{"formula": "AgTe5", "sg": "Cm", "xc": "r2SCAN+rVV10", "V/N [Å^3/atom]": 34.2}
{"formula": "ZrFePt2", "sg": "P4/mmm", "xc": "r²SCAN", "V/N [Å^3/atom]": 15.7}
{"formula": "C2H6CdCl2N10", "sg": "P21/c", "xc": "r2SCAN+rVV10", "V/N [Å^3/atom]": 11.3, "measured": "volume 11.79 Å³/atom (296 K, diffraction)"}
{"formula": "TiCuIn", "sg": "Cmcm", "xc": "r²SCAN", "V/N [Å^3/atom]": 16.4}
{"formula": "Hf2MoCo3", "sg": "P6_3/mmc", "xc": "r²SCAN", "V/N [Å^3/atom]": 14.8}
{"formula": "TlTiVCl6", "sg": "C2/c", "xc": "r2SCAN+U+rVV10", "V/N [Å^3/atom]": 27.4}
{"formula": "Pd8Au3", "sg": "C2/m", "xc": "r²SCAN", "V/N [Å^3/atom]": 15.6}
{"formula": "SrLaAu3", "sg": "Cmcm", "xc": "r²SCAN", "V/N [Å^3/atom]": 26.9}